At the PBE+D4 level, the (10-10) surface of 2H-SiC (space group P63mc) (13.3 Å film, hydrogen-capped) shows an ionization potential of 5.0 eV.
At the PBE+D3 level, a (110) film of BP (about 8 Å thick, with As for the outermost P) shows an ionization potential of 5.2 eV.
At the DFT-PBE level, the (11-20) facet of Ga2NAs (space group #160) (slab thickness = 5.4 Å) shows an ionization potential of 4.9 eV.
At the PBE+D3 level, the (010) facet of lithium gallium aluminum oxide Li2GaAlO4 (space group #12) (slab thickness = 7.1 Å) shows an ionization potential of 5.8 eV.
At the r²SCAN+rVV10 level, an atomically thin sheet of BiIn2SbTe6 (space group #8) (1L nanosheet) (remark: doubtful) shows an ionization potential of 5.3 eV.
According to DFT-HSE06, the (110) facet of zinc-blende GaSb (space group #216) (slab thickness = 6.5 Å) has an ionization potential of 4.9 eV. Experiment gives it an ionisation energy of 4.91 eV ((110) face).
According to DFT (LDA), the (110) facet of zinc-blende SiGe (film thickness: 9.9 Å, termination: H) has an ionization potential of 4.3 eV.
At the PBEsol+D3(BJ) level, an atomically thin sheet of Ge5SiAsP5 (space group #8) (3 layers thick) (remark: doubtful) shows an ionization potential of 5.0 eV.
According to DFT-PBEsol, the (001) facet of silver phosphide AgP2 (space group #14) (slab thickness = 7.1 Å) has an ionization potential of 5.1 eV.
At the DFT-PBE level, the (100) facet of GeSiO4 (space group #65) (slab thickness = 12.1 Å) shows an ionization potential of 8.0 eV.
According to HSE06@PBE, an atomically thin sheet of Ge2SeS has an ionization potential of 5.0 eV.
According to DFT-PBEsol, the (11-20) surface of CdHgSeTe (space group P3m1) (6.7 Å film) has an ionization potential of 5.5 eV.